Simulation summary

ScGaAlN3 [I4mm], at a pressure of 7.5 GPa / PET-OMat-S (machine-learned potential) / mean atomic volume: 9.7 Å³/atom
BaAgAsO4 [Cmcm] / DFT (PBEsol) (remark: without LO-TO splitting) / maximum zone-center phonon frequency (no LO-TO splitting): 788 1/cm
ordered Sn0.5Ge1.5C3 [I-4m2] / HSE06 hybrid DFT (remark: doubtful) / calculated Eg^dir: 0.403 eV
KCuO [Cmcm] / r2SCAN meta-GGA (remark: doubtful) / harmonic average of the effective mass of holes over crystal directions: 0.752 m0
zinc blende gallium mononitride [F-43m], +1.5% strain applied along the [111] axis / r2SCAN meta-GGA / wavenumber of the lowest-lying optical phonon at the Brillouin zone centre (negative if imaginary): 530.4 1/cm / isotropic average of the lattice thermal conductivity tensor at 300 K: 205.7 W/m·K / κL perpendicular to c at 300 K: 208.3 W/m·K / κph ∥ c at 300 K: 200.3 W/m·K / isotropic average of the lattice thermal conductivity tensor at 300 K in the absence of isotopic disorder: 291.9 W/m·K [measured: GaN (P63mc): thermal conductivity = 2 W/(cm K) (single crystal, 1e+18 carriers per cm³, in the basal plane, 298 K, n-type, laser flash); unstrained GaN (P63mc): thermal conductivity = 230 W/(m K) (295 K), thermal conductivity = 200 W/(m K) (along c)]
Hf3CuAl3Si2 [P-62m] / DFT (PBEsol) / average DOS within approximately ±0.2 eV of the Fermi level: 0.336 states/eV per atom / GH: 79.57 GPa / Young's modulus (Voigt–Reuss–Hill average): 201.0 GPa / elastic modulus C11: 228.4 GPa / elastic modulus C12: 102.6 GPa / elastic modulus C13: 97.65 GPa
Zr2Sn [P63/mmc] / WC / ΔHf: -0.54 eV atom⁻¹
CdGeIn4O8 [R3m] / HSE06 hybrid DFT / calculated Eg^dir: 2.001 eV
SrTiPt2Sn [I-4m2] / PET-MAD-S 1.6 (machine-learned potential) / wavenumber of the lowest-lying optical phonon at the Brillouin zone centre (negative if imaginary): 81.76 1/cm
RbKN2F [C2/m] / AM05 (remark: doubtful: it includes the strain energy of another functional's geometry) / enthalpy of mixing ΔH_mix from the C2/m end members K2N2F and Rb2N2F: 4.426 meV/atom
YSc3O8 [Cm], +1.6% biaxial strain in the (010) plane / SevenNet-l3i5 (machine-learned potential) / mean atomic volume: 11.7 Å³/atom
TaWGeSi3 [P4mm] / PET-OMAD-S (machine-learned potential) (remark: without LO-TO splitting) / maximum zone-center phonon frequency (no LO-TO splitting): 367 1/cm
Y2ZnGeN4 [I-4] / DFT (PBEsol) (remark: without LO-TO splitting) / maximum zone-center phonon frequency (no LO-TO splitting): 665 1/cm
Cs2PdSe2 [Immm] / r²SCAN+D3(BJ)-ATM / ΔHf: -1.07 eV atom⁻¹
Ga3InN3As [P3m1] / MACE-MPA-0 (machine-learned potential) / ΔHf: -0.25 eV atom⁻¹
TeO3 (tellurium(VI) oxide) [R-3c], at a pressure of 4 GPa / HSE06+BSE / n(589 nm) with excitonic effects: 2.210
YSc5AlN7 [R3m], -2% strain applied along the [1-100] axis / r²SCANh / calculated Eg^dir: 1.890 eV / E(ε) − E(0): 5.369 meV/atom / axial stress under uniaxial loading (tensile positive): -7.687 GPa
Ga7NP6 [I-4m2] / r2SCAN meta-GGA / wavenumber of the lowest-lying optical phonon at the Brillouin zone centre (negative if imaginary): 64.10 1/cm
Cu2ZnCl4 [I-42m] / r2SCAN meta-GGA / effective mass of electrons: 0.35 m0
ordered PbSe0.6Te0.4 [Immm], at a pressure of 2 GPa / MACE-MPA-0 (machine-learned potential) (remark: without LO-TO splitting) / maximum zone-center phonon frequency (no LO-TO splitting): 166 1/cm
AgScO2 [P63/mmc] / r2SCAN meta-GGA / mass per unit volume: 5.531 g/cc / average nearest-neighbor distance: 2.086 Å / length of lattice vector a: 3.213 Å / lattice parameter c: 12.41 Å / average distance from Sc to its 6 nearest neighbors: 2.121 Å
Li3CeBi2 [P-3m1], biaxially strained by -0.75% in the (10-10) plane / PET-OMat-S (machine-learned potential) / mean atomic volume: 23.9 Å³/atom [measured: unstrained Li3CeBi2 (P-3m1): volume = 23.63 Å³/atom (200 K, diffraction)]
WP (tungsten monophosphide) [P-6m2] / r2SCAN meta-GGA / ρ0λ within the basal plane: 12.35 10⁻¹⁶ Ω m² / product of resistivity and electron mean free path along the c direction: 8.177 10⁻¹⁶ Ω m² / energy difference ΔE with respect to the Pnma phase: -31.53 meV/atom
YCo2B2 [Fddd] / SevenNet-l3i5 (machine-learned potential) (remark: without LO-TO splitting) / maximum zone-center phonon frequency (no LO-TO splitting): 692 1/cm